We ran HSE06@PBE on the (11-20) surface of w-BN (space group P63mc) (11.5 Å film) and found that its theoretical band gap is 5.5 eV. In the lab, bulk BN (hexagonal, P63/mmc) shows a band gap of 5.8 eV (298 K). When VWSi4 (space group Cmmm) is calculated with MACE-MPA-0 (machine-learned potential), the energy of formation is -0.4 eV/atom. We ran PBE+D4 on a neutral Se vacancy (next to 3 Cd and 1 Hg) in CdHgSe2 (space group P3m1) (36-atom cell, from the pure elements) (remark: doubtful: it includes the strain energy of another functional's geometry) and found that its defect formation energy is 1.9 eV. When PbTiCl6 (space group R3) is calculated with GLLB-SC, the theoretical smallest direct gap is 3.332 eV. We ran PBEsol on Be-site Mg in Be3P2 (space group Ia-3) (1/24 substitution) and found that its substitution energy is 0.0 eV. When a (100) slab of CaSc2CO2 (space group I4/mmm) (3.9 Å thick film) is calculated with PBE, the ionization energy is 2.4 eV. We ran r2SCAN+D3(BJ) on WMoSe3S (space group P3m1) and found that its bulk modulus is 55 GPa. When a neutral Ga vacancy (site 2 of 2) in YGa4AlN6 (space group Cm) (36-atom cell, from the pure elements) is calculated with PET-OMat-S (machine-learned potential), the defect formation energy is 7.2 eV. We ran PET-OMAD-S (machine-learned potential) on the (110) surface of TaRu2Al (space group P4/mmm) (4.4 Å film) and found that its surface energy is 2.5 J/m2. When a neutral Cd vacancy in CdZnSiO4 (space group I212121) (28-atom cell, from the pure elements) is calculated with PBEsol, the defect formation energy is 5.4 eV. When the (010) surface of HfZrSi2 (space group Pmc21) (10.5 Å film) is calculated with LDA, the density of states within about 0.2 eV of the Fermi level is 0.660 states/eV per atom. We ran r2SCAN+rVV10 on a (010)-oriented slab of BaSnS2 (thickness ~12 Å, Ca replacing the outermost Ba atoms) and found that its theoretical band gap is 2.1 eV. When a (010) slab of W3GeSi5 (space group Fmm2) (13.8 Å thick film) is calculated with r²SCAN (remark: doubtful: it includes the strain energy of another functional's geometry), the surface energy is 2.5 J/m2. We ran SevenNet-0 (machine-learned potential) on a (11-20) slab of Zn2SeTe (space group P3m1) (8.4 Å thick film) and found that its surface energy is 0.2 J/m2. When neutral C at an interstitial site in WSi2 (space group Immm) (biaxial ε_∥ = -0.5% on (100), 27 atoms/cell) is calculated with PBE, the density of states within about 0.4 eV of the Fermi level is 0.163 states/eV per atom. We ran PBEsol on spinel CdCr2S4 (space group Fd-3m) and found that its lattice constant a is 10.16 Å. In the lab, CdCr2S4 (Fd-3m) shows a = 10.19 Å (spinel). When a (010) slab of Ga4PAs3 (space group Cm) (8.0 Å thick film) is calculated with LDA, the electron affinity is 4.1 eV. When the (110) surface of CoFe (space group Pm-3m) (9.9 Å film) is calculated with r²SCAN, the work function is 5.0 eV. When a 2D sheet of AgBiOCl2 (space group Cmcm) (1-layer slab) is calculated with HSE06@PBE, the ionization energy is 6.0 eV. We ran r²SCAN on a (110) slab of Hf6Al2CN (space group C2/m) (12.7 Å thick film) and found that its surface energy is 2.4 J/m2. When a (11-20) slab of CrP (space group P6_3/mmc) (7.6 Å thick film) is calculated with LDA (remark: doubtful), the mean distance to the nearest neighbour is 2.209 Å, the distance between the film's outermost nuclei is 6.194 Å and the shortest distance between two atoms is 2.142 Å. When Sn-site Al in ZrSnSSe3 (space group P3m1) (1/4 substitution) is calculated with MACE-MPA-0+D3(BJ) (machine-learned potential), the substitution energy is -0.6 eV. When a (11-20) slab of TaNbCN (space group P3m1) (4.5 Å thick film) is calculated with PBEsol, the density of states within about 0.2 eV of the Fermi level is 0.667 states/eV per atom. We ran r2SCAN+rVV10 on a (100) slab of ε-Ag3Sn (space group Pmmn) (4.8 Å thick film) and found that its theoretical band gap is 0.0 eV. In experiments on bulk Ag3Sn (Pmmn), the band gap is 0 eV (a metal, no gap). We ran EAM (force field) on a (101) slab of Zr2Al (space group I4/mcm) (4.2 Å thick film) and found that its surface energy is 1.2 J/m2. We ran r2SCAN+rVV10 on a sheet of BiSbSe2Te (space group R3m) (1 layer) and found that its energy of formation is -0.2 eV/atom. We ran PBE+D3(BJ) on TiOBr (space group Pmmn) and found that its lattice constant a is 3.354 Å, its lattice constant b is 4.018 Å, its lattice constant c is 7.873 Å, its density is 4.500 g/cm³, its mean distance to the nearest neighbour is 2.198 Å and its mean spacing of the layers is 7.873 Å. Measurements on it find a = 3.487, b = 3.787, c = 8.529 Å (diffraction, on the paper's own axes) and a density of 4.22 g/cm³ (293 K, pycnometry). We ran SevenNet-0 (machine-learned potential) on a neutral vacancy on the O sublattice (6-fold site) in SrTiO3 (space group P6_3/mmc) (30-atom host supercell, chemical potentials taken from the elemental phases) and found that its defect formation energy is 4.6 eV. We ran PBE on neutral Si on the Ti site in TiHf2Si6 (space group C222) (36-atom host supercell, chemical potentials taken from the elemental phases) (remark: doubtful: it includes the strain energy of another functional's geometry) and found that its defect formation energy is 3.6 eV. We ran PBE on a (001) slab of SnGeO4 (space group P2_1/c) (9.9 Å thick film) and found that its theoretical smallest direct gap is 0.737 eV. When a (11-20) slab of hexagonal diamond Si (space group P6_3/mmc) (5.7-Å-thick slab passivated with hydrogen) is calculated with PBEsol, the surface energy relative to the bulk and H2 molecules is 0.195 J/m². When ZrTiGe2Si2 (space group F222) is calculated with r²SCAN, the volume is 16 Å³/atom.